PBE+D3(BJ) run on GaAlP2 (P3m1) finished: volume per atom = 20.5 Å³ per atom
DFT (PBEsol) run on AgNaO (I4/mmm) finished: volume per atom = 16.9 Å³ per atom; vs observed: volume 17.43 Å³/atom (diffraction)
DFT (PBE) run on SnMgN2 (P3m1) finished: volume per atom = 14.4 Å³ per atom
DFT-LDA run on MgSr7 (P-6m2) finished: volume per atom = 42.8 Å³ per atom
rigid-ion Morse (force field) run on quartz-type GeO2 finished: volume per atom = 16.6 Å³ per atom; vs observed: volume 13.53 Å³/atom (diffraction)
EAM (force field) run on Co2Fe (P-6m2) finished: volume per atom = 11.2 Å³ per atom
PET-OMAD-S (machine-learned potential) run on Zn4Hg3MgS8 (R3m) finished: volume per atom = 21.8 Å³ per atom
r2SCAN meta-GGA run on ferroelectric LiTaO3 (R3c) finished: volume per atom = 10.5 Å³ per atom; vs observed: volume 10.57 Å³/atom (293 K, diffraction)